Simulation summary

Calculations on PbSiS2Se2 (space group C2) (on the lattice of GeSiS2Se2) with r²SCAN yield a calculated energy gap of 0.6 eV.

Calculations on Mo3NbS2Se6 (space group P3m1) with LDA (VWN) yield a calculated energy gap of 0.0 eV.

With rigid-ion Morse (force field), we obtain for theta-Al2O3 (space group C2/m) an atomic volume of 9 Å³ per atom. In experiments on it, the volume is 9.37 Å³/atom (diffraction).

With HSE06, we obtain for Y4SbAs3 (space group Pm-3m) a calculated energy gap of 0.0 eV.

Calculations on AgLi3Cl4 (space group I-42m) with PBEsol yield a low-frequency dielectric constant of 5.

With HSE06, we obtain for Ga2InN2As (space group P3m1) ((10-10) in-plane biaxial strain of +3.6%, no out-of-plane cell relaxation) a N(E) within ~0.2 eV of E_F of 0.070 states/eV per atom, an elastic strain energy of 32.56 meV atom⁻¹ and a mean in-plane normal stress in the tension-positive convention of 8.336 GPa.

Calculations on ε-tantalum nitride (space group P-62m) ((0001) in-plane biaxial strain of +1.6%, no out-of-plane cell relaxation) with HSE06 (remark: without LO-TO splitting) yield an ω_max(Γ) of 667 cm-1.

With PBEsol, we obtain for BiCaAsO6 (space group P312) (biaxial ε_∥ = -1%, (11-20) plane) (remark: without LO-TO splitting) an ω_max(Γ) of 646 cm-1.

With PBEsol, we obtain for Nb4B2SnP (space group P-6m2) (remark: without LO-TO splitting) an ω_max(Γ) of 634 cm-1.

With rVV10, we obtain for Pt2Zr2Se7Te (space group P3m1) a minimum optical phonon frequency ω_min at the Γ point (imaginary modes negative) of 19.86 cm-1.

With HSE06, we obtain for CoNb2 (space group I4/mcm) ((110) in-plane biaxial strain of +3%, no out-of-plane cell relaxation) (remark: without LO-TO splitting) an ω_max(Γ) of 270 cm-1.

Calculations on Ge5SSe2Te2 (space group R3m) with PBEsol (remark: without LO-TO splitting) yield an ω_max(Γ) of 227 cm-1.

Calculations on Al3CuNi2 (space group P-3m1) (at the lattice parameters of Pd2CuAl3) with PBEsol yield a calculated energy gap of 0.0 eV.

Calculations on Zn2BiS (space group R-3m) with r²SCAN yield a theoretical density of 7.595 g cm⁻³, a mean nearest-neighbour (NN) spacing of 2.647 angstrom, a unit-cell edge length a of 3.665 angstrom, a lattice parameter c of 20.97 angstrom and a ⟨d_NN⟩ (Zn site, 3-fold coordination) of 2.538 angstrom.

With PET-OMat-S (machine-learned potential), we obtain for InSbSnS (space group R3m) a G_VRH of 12.23 GPa, a Hill-averaged Young's modulus of 31.68 GPa, a C11 of 61.21 GPa, a C12 of 40.62 GPa, a C13 of 7.50 GPa and a C33 of 29.90 GPa.

Calculations on AlGaAs2 (space group Pmc21) with r²SCAN yield a minimum optical phonon frequency ω_min at the Γ point (imaginary modes negative) of 62.07 cm-1, a Tr(κ_L)/3 at 300 K of 37.67 W m⁻¹ K⁻¹ and a mean κ_lat of the monoisotopic crystal at T = 300 K of 38.29 W m⁻¹ K⁻¹. In experiments on Al0.5Ga0.5As (alloy, F-43m), the thermal conductivity is 11 W/(m K) (alloy).

With BEEF-vdW, we obtain for BiNiTe (space group Pmn21) an atomic volume of 24 Å³ per atom.

Calculations on GeSi4C4Sn (space group I-4) with vdW-DF2 yield an electron effective mass of 0.34 m_0.

Calculations on Sc4PSb3 (space group Cmmm) with r²SCAN yield a minimum optical phonon frequency ω_min at the Γ point (imaginary modes negative) of 83.17 cm-1.

With PET-OMat-S (machine-learned potential), we obtain for ZrRuRhGa (space group F-43m) a G_VRH of 89.13 GPa, a Hill-averaged Young's modulus of 230.3 GPa, a C11 of 302.3 GPa, a C12 of 125.3 GPa, a C44 of 89.57 GPa and an isotropic Poisson ratio (VRH) of 0.292.

With mTASK, we obtain for VMg3O4 (space group P2/c) (biaxial ε_∥ = -1.2%, (100) plane) a calculated energy gap of 3.4 eV.

Calculations on InRu2Cr (space group R-3m) with WC (remark: not the ground state) yield a N(E) within ~0.4 eV of E_F of 1.075 states/eV per atom and a max. atomic spin moment m_s of 1.732 μ_B.

Calculations on WVS3Se (space group P3m1) with r²SCAN+D3(BJ) yield an atomic volume of 18 Å³ per atom.

Calculations on Al2CaSrSi2O8F2 (space group C2) (biaxial ε_∥ = -0.75%, (010) plane) with r²SCAN yield a low-frequency dielectric constant of 9.